Calculated properties

Calculations on CdHgZn₂S₄ [P-42m] (strained +5.4% in shear between [110] and [001]) with Hartree-Fock+SOC (remark: without LO-TO splitting) yield a top optical phonon of 313 cm-1.

Calculations on Cd₂Hg₂SeS₂Te [Pm] (uniaxial [010] strain of +2%, laterally clamped) with Hartree-Fock yield an energy relative to the unstrained cell of 2.938 meV/atom and a uniaxial stress, positive in tension of 1.504 GPa.

Calculations on GaBP₂ [R3m] (under uniaxial strain of +3% in the [1-100] direction) with HSE03 yield a calculated band gap of 0.9 eV.

With r2SCAN, we obtain for Cs2KAt3 [P-3m1] a hole mass (harmonic mean over directions) of 1.325 m_e.

With PBEsol, we obtain for cubic double perovskite Sr₂MnTeO₆ (remark: not the ground state) a lowest optical phonon at the zone centre (negative if imaginary) of -143.9 cm⁻¹.

Calculations on RbKCaH4 [I4mm] (+5.4% shear strain between [001] and [100]) with PBEsol (remark: without LO-TO splitting) yield a top optical phonon of 1217 cm-1.

With PBEsol, we obtain for GaAlN₂ [R3m] (+1.2% equibiaxial strain in (0001)) a calculated smallest direct gap of 2.434 eV.

Calculations on Al2CS [I-42d] with r2SCAN yield an energy of formation of -0.8 eV/atom.

Calculations on KSbS₂ [P-3m1] with HISS yield a bulk modulus of 45 GPa.

With r2SCAN, we obtain for Pd₂Au [I4/mmm] a lattice constant a of 2.802 Å, a lattice constant c of 12.04 Å, a density of 14.40 g/cm³, a mean distance to the nearest neighbour of 2.780 Å and a shortest distance from Au to another atom of 2.802 Å.

With PBEsol+SOC, we obtain for TiCo2Ge [Fm-3m] a net moment of 0.5 μB/atom. In the lab, TiCo2Ge (Fm-3m) shows a saturation moment per atom of 0.4975 μB (polycrystal, 2 K, SQUID-VSM saturation magnetization).

With LDA, we obtain for HgSnZn₂Te₄ [C2/m] (remark: doubtful: it includes the strain energy of another functional's geometry) an energy of formation of -0.2 eV/atom.

Calculations on La₂Ni₄ZnGe₃ [P-4m2] with HSE06 yield a calculated band gap of 0.0 eV.

Calculations on K₂CdSnS₄ [I-42m] with HSE06 yield a calculated smallest direct gap of 3.233 eV.

Calculations on Cr₃Mo₂WB₆ [C2] with HSE06 yield an energy of formation of -0.2 eV/atom.

With PBEsol+DMFT, we obtain for MnRh₂Ga [Fm-3m] (under uniaxial strain of -0.75% in the [001] direction) a largest lasting moment of a d shell in the paramagnet of 3.886 μB and a largest instantaneous moment of a d shell of 4.005 μB.